Calculated properties

dolerophanite (copper oxysulfate) by r²SCAN+D4 (remark: in its own antiferromagnetic order) -> net spin moment 0.00 μB per atom [measured: CuS0.5O2.5 (alloy, C2/m): saturation moment per atom 0.0575 μB (along b, 1.5 K, neutron diffraction)]
hexagonal chromium gallium carbide [P6_3/mmc] by revTPSS -> V/N 10.9 Å3/atom
NaCl-type lithium hydride by PBEsol -> aggregate shear modulus 44.8 GPa, isotropic Young's modulus 95.8 GPa, isotropic Poisson ratio ν 0.0692, elastic constant C11 90.4 GPa, elastic constant C12 10.4 GPa, elastic constant C13 10.4 GPa [measured: shear modulus 36.5 GPa (polycrystal, 298 K, 7Li isotope, Voigt average of single-crystal constants, ultrasound), Young's modulus 79.3 GPa (polycrystal, 298 K, 7Li isotope, Voigt average of single-crystal constants, ultrasound), Poisson's ratio 0.08 (polycrystal, 298 K, 7Li isotope, ultrasound), C11 63.6 GPa (single crystal, ultrasonic sound velocity), C12 14.93 GPa (single crystal, 298 K, 7Li isotope, adiabatic)]
hcp hafnium [P6_3/mmc] by LDA -> aggregate shear modulus 53.5 GPa, isotropic Young's modulus 140 GPa, isotropic Poisson ratio ν 0.307, elastic constant C11 193 GPa, elastic constant C12 78.8 GPa, elastic constant C13 81.7 GPa [measured: shear modulus 56 GPa (293 K), Young's modulus 138 GPa (hcp, 294 K), Poisson's ratio 0.29 (298 K), C11 181 GPa (experimental value quoted from Landolt-Börnstein), C12 77 GPa (hexagonal, single crystal, 298 K), C13 66.1 GPa (hcp, single crystal, 298 K, contains 4.1 mass% Zr)]
C14 ScFe2 by r²SCAN+D4 -> enthalpy of formation -0.15 eV per atom
O'3-NaNiO2 [C2/m] by BLYP -> V/N 10.6 Å3/atom [measured: volume 9.98 Å³/atom (diffraction)]
cubic strontium titanate [Pm-3m] by r²SCAN -> unit-cell parameter a 3.906 angstrom [measured: a = 3.905 Å]
trigonal (NH4)6Sb4(SO4)3F12 [P3] by PBE+D3 -> static dielectric constant κ 9.8 [measured: static permittivity 7.6 (single crystal, along a, independent of temperature)]
spinel ZnCr2S4 [Fd-3m] by r²SCAN, with HSE06's ε∞ (remark: the highest polar mode's) -> zone-center TO phonon frequency 371 cm⁻¹
tetragonal uranium tetraboride [P4/mbm] by LDA -> unit-cell parameter a 6.931 angstrom, c 3.894 angstrom [measured: a = 7.077, c = 3.983 Å (D1_e (ThB4 type))]
Cu2CdSiS4 [Pmn21] by r²SCAN+rVV10 -> enthalpy of formation -0.64 eV per atom
layered perovskite Sr2RuO4 [I4/mmm] by PBE -> sound velocity, longitudinal 6.11 km s⁻¹, transverse elastic wave velocity 3.24 km s⁻¹, Debye characteristic temperature 447 K [measured: Debye temperature 417 K (polycrystal, calorimetric, low-temperature limit, fit 4-12 K, relaxation calorimetry)]
rhombohedral LuFe2O4 [R-3m] by revPBE+D3 (remark: D3 may have made this false) -> calculated band gap E_g 0.00 eV [measured: optical gap 0.5 eV (roughly, the onset of charge transfer from Fe²⁺ to Fe³⁺, at an unstated temperature, from optical transmittance, on a single crystal)]
Sr-åkermanite (strontium magnesium disilicate) [P-42_1m] by B3LYP -> calculated band gap E_g 6.57 eV [measured: optical gap 7.29 eV (powder, 10 K, host exciton peak in synchrotron VUV excitation spectrum)]
rhombohedral Ce15B8N25 [R-3c] by revPBE+D3 -> site-resolved spin magnetic moment of Ce 0.09 μ_B
YVO4 [I41/amd], on the r2SCAN structure by r²SCAN with its own U and V -> calculated band gap E_g 4.40 eV [measured: band gap 3.5 eV (host of activated phosphor)]